First-principles data

triclinic SnSeS (space group P1, no. 1) was studied in PBE+D3(BJ), where its calculated VBM–CBM gap equals 0.7 eV. In experiments on SnSeS (alloy, P-3m1), the band gap is 1.59 eV (nanostructure, diffuse reflectance).